DFT results

| compound | symmetry | case | method | remark | result | observed |
|---|---|---|---|---|---|---|
| Ba2InPO6 | No. 123 | - | DFT (PBEsol) | without LO-TO splitting | ω_max(Γ) 1028 cm^-1 | - |
| InAgSe | No. 123 | - | SevenNet-l3i5 (machine-learned potential) | - | ΔH_f 0.06 eV atom⁻¹ | - |
| VSn2S6 | No. 164 | +2% biaxial strain in (0001), no Poisson relaxation | PBE+D3(BJ) | - | mean nearest-neighbor separation 2.528 Å; shortest S nearest-neighbour distance 2.441 Å; longest S bond length in the first coordination shell 2.573 Å | - |
| AlPO4 | No. 82 | +1% (001) biaxial strain | r2SCAN meta-GGA | without LO-TO splitting | ω_max(Γ) 1122 cm^-1 | - |
| Al4Te2SeS | No. 156 | - | GW (G0W0 from PBE) | - | calculated energy gap 1.64 eV | - |
| Ga2SeS | - | nanosheet | DFT (PBEsol) | - | calculated energy gap 2.36 eV | - |
| SnZrTi2O8 | No. 25 | pressure: 3 GPa | rigid-ion Morse (force field) | - | V/N 11.4 Å³ per atom | - |
| famatinite Cu3SbS4 | - | +1.5% (001) biaxial strain | r2SCAN meta-GGA | - | elastic strain energy 2.129 meV atom⁻¹; average in-plane stress (tensile positive) 1.213 GPa | - |
| TiSnS3Se | - | nanosheet | DFT (PBE) | - | DOS near E_F (about ±0.2 eV) 0.184 states/eV per atom | - |
| Ag | - | pressure: 3 GPa | PET-MAD-S 1.6 (machine-learned potential) | - | V/N 16.9 Å³ per atom | Ag (Fm-3m) at ambient pressure: volume = 17.06 Å³/atom (diffraction) |
| WMoO6 | No. 38 | -2% (001) biaxial strain | CHGNet 0.3.0 (machine-learned potential) | without LO-TO splitting | ω_max(Γ) 955 cm^-1 | - |
| GaAlAsSb | P3m1 | +2% biaxial strain in the (0001) plane | DFT (PBEsol) | - | a 4.243 Å; c-axis length 6.806 Å; density 4.590 g/cm³; mean nearest-neighbor separation 2.536 Å; shortest Al nearest-neighbour distance 2.550 Å; longest Al bond length in the first coordination shell 2.674 Å | - |
| Heusler TiRu2Al | No. 225 | - | DFT (PBEsol) | - | C44 102.1 GPa; ν_H 0.308; polycrystalline longitudinal sound velocity 6.566 km s⁻¹; transverse acoustic velocity v_T in polycrystalline form 3.457 km s⁻¹; Θ_D (elastic) 481.3 K | - |
| Hf3ZrO8 | No. 121 | +2% (001) biaxial strain | DFT (PBE) | doubtful | m_h* (harmonic average over directions) 1.422 m0 | - |
| NbRuO4 | No. 65 | -0.5% (010) biaxial strain | DFT (PBE) | - | DOS near E_F (about ±0.2 eV) 0.662 states/eV per atom | - |
| MnPS3 | - | nanosheet, biaxial in-plane strain ε = -1.5% | DFT (PBE) | - | ionization potential (IP) 5.20 eV | - |
| Ga3PAs2 | No. 186 | +0.8% (10-10) biaxial strain | DFT (PBEsol) | - | electron effective mass m* 0.05 m0 | - |
| PbTe | - | nanosheet | DFT-LDA | - | lowest zone-center optical phonon frequency (negative if imaginary) 34.92 cm^-1 | - |
| Pb2TiSnO6 | No. 38 | - | DFT (PBE) | without LO-TO splitting | ω_max(Γ) 752 cm^-1 | - |
| ScY2AlO6 | No. 187 | - | HSE06 hybrid DFT | - | calculated energy gap 4.88 eV | - |
| La2Se2HI | No. 25 | - | PET-OMat-S (machine-learned potential) | - | V/N 28.9 Å³ per atom | - |
| delta′-NbN | No. 194 | initially NiAs-type | r2SCAN meta-GGA | - | density of states at the Fermi level 0.292 states/eV per atom; mean carrier speed at the Fermi energy 4.583 10⁵ m/s | - |
| hcp Ni | No. 194 | - | DFT (PBE) | - | density 8.931 g/cm³; mean nearest-neighbor separation 2.483 Å; a 2.483 Å; c-axis length 4.088 Å; ⟨d_NN⟩ (Ni site, 12-fold coordination) 2.490 Å | a = 2.5, c = 4.09 Å (hexagonal, condensed from nickel vapour); Ni (Fm-3m): density = 8.9 g/cm³ (fibre) |
| InN | - | - | PET-MAD-S 1.6 (machine-learned potential) | - | Hill shear modulus 54.64 GPa; Young's modulus (Voigt–Reuss–Hill average) 144.9 GPa; C11 220.3 GPa; C12 111.8 GPa; C13 91.38 GPa; C33 222.6 GPa | C12 = 104 GPa (298 K); InN (P63mc): C11 = 225 GPa (film, grazing-incidence inelastic x-ray scattering), C13 = 108 GPa (film, grazing-incidence inelastic x-ray scattering), C33 = 265 GPa (film, grazing-incidence inelastic x-ray scattering) |